First-principles data

formula, symmetry, system, theory, remark, result, experimental value
cubic CsRbSnI6, F-43m, -, GGA-PBE, -, highest zone-centre vibration of the computed cell 151.1 cm⁻¹, -
tetragonal NbW4, I4/mmm, "neutral antisite tungsten on the niobium sublattice (W_Nb), simulation box of 25 atoms", GGA-PBEsol, -, density of states within about 0.4 eV of the Fermi level 0.413 states/eV per atom, -
tetragonal NbCrC (100) surface, P4/nmm, 4.6-Å-thick slab, SevenNet-l3i5 (machine-learned potential), -, surface energy 3.00 J/m2, -
rhombohedral Zn3Ga2O6, R3m, -, GGA-PBE, -, lattice constant a 3.239 Å; lattice constant c 42.12 Å, -
orthorhombic Ta2O5 (ditantalum pentoxide), Pmmn, "(010) slab, 6.5-Å-thick slab", GGA-PBEsol, -, surface energy 0.80 J/m2, -
CrB-type ScSi, Cmcm, "(001) surface, 5.5 Å film", GGA-PBEsol, -, mean distance to the nearest neighbour 2.575 Å; distance between the film's outermost nuclei 3.843 Å; shortest distance between two atoms 2.372 Å, -
orthorhombic MoSi2 (moly disilicide), Fmmm, "substitutional vanadium impurity at the molybdenum site, +0.75% (110) epitaxial strain, dopant fraction 1/9", GGA-PBE, doubtful, density of states within about 0.4 eV of the Fermi level 0.190 states/eV per atom, -
monoclinic ordered W0.5Mo0.5Si2, C2/m, -, GGA-PBE, -, volume 13.6 Å³/atom, -
monoclinic NbP2 (niobium diphosphide), C2/m, "(100) slab, 3.9-Å-thick slab", HSE, doubtful, work function 4.31 eV, -
orthorhombic ordered Ga0.8Al0.2As (100) surface, Imm2, 8.1-Å-thick slab, r²SCAN+D3(BJ), -, electron affinity 3.99 eV, -
tetragonal ordered InP0.2As0.8 (100) surface, I-4m2, 8.7-Å-thick slab, GGA-PBE, -, ionization energy 4.94 eV, -
rhombohedral ordered Ga1.5Al0.5O3, R3, -, GGA-PBEsol, -, volume 9.4 Å³/atom, -
InGaAl2N4, Pm, "neutral In-on-Ga antisite, 32-atom cell", HSE06@PBE, -, theoretical widest gap near the Fermi level 3.032 eV; theoretical gap between filled and empty levels 3.032 eV, -
orthorhombic magnesium germanium nitride (100) surface, -, 13.7-Å-thick slab, HSE06@PBE, -, theoretical smallest direct gap 2.749 eV, "MgGeN2 (Pna21): band gap = 4.28 eV (film, optical transmittance)"
trigonal ZnSiN2 (zinc silicon nitride), P3m1, "(11-20) slab, 4.6-Å-thick slab", PET-MAD-S 1.6 (machine-learned potential), -, surface energy 1.50 J/m2, -
monoclinic GaAlS3 (001) surface, C2/m, 6.8-Å-thick slab, GGA-PBEsol, -, electron affinity 4.75 eV, -
stishovite (silicon(IV) oxide), -, "(001) slab, 5.4-Å-thick slab", PW91, doubtful: it includes the strain energy of another functional's geometry, surface energy 1.16 J/m2, "SiO2 (amorphous, fused silica): mean surface energy = 0.3 J/m² (approximate, solid-vapour)"
Os2P2NCl, Pc, "(010) surface, 5.6 Å film", GGA-PBE, doubtful: it includes the strain energy of another functional's geometry, surface energy 0.21 J/m2, -
tetragonal K2PtCl4 (dipotassium tetrachloroplatinate), P4/mmm, "substitutional selenium impurity at the chlorine site (Se_Cl), 1 of 16 replaced", GGA-PBE, -, substitution energy 2.01 eV, -
orthorhombic HfMoCo2Si2, Pmn2_1, -, GGA-PBE, -, theoretical band gap 0.00 eV, -
tetragonal AgCuIn4, I422, -, GGA-PBE, -, energy of formation -0.01 eV/atom, -
orthorhombic PtPdSi2 (100) surface, Pmn2_1, 5.3-Å-thick slab, GGA-PBE, -, density of states within about 0.2 eV of the Fermi level 0.392 states/eV per atom, -
trigonal Ag2CuAl, P3m1, -, PET-OMat-S (machine-learned potential), -, shear modulus (Hill average) 32.52 GPa; Young's modulus (Hill average) 87.89 GPa; elastic constant C11 135.0 GPa; elastic constant C12 79.47 GPa; elastic constant C13 73.24 GPa; elastic constant C33 166.8 GPa, -
monoclinic Sc2AlIn3N6, Cm, -, GGA-PBEsol, -, density 5.351 g/cm³; mean distance to the nearest neighbour 2.016 Å; lattice constant a 5.939 Å; lattice constant b 10.30 Å; lattice constant c 5.874 Å; β of the conventional cell 109.7 °, -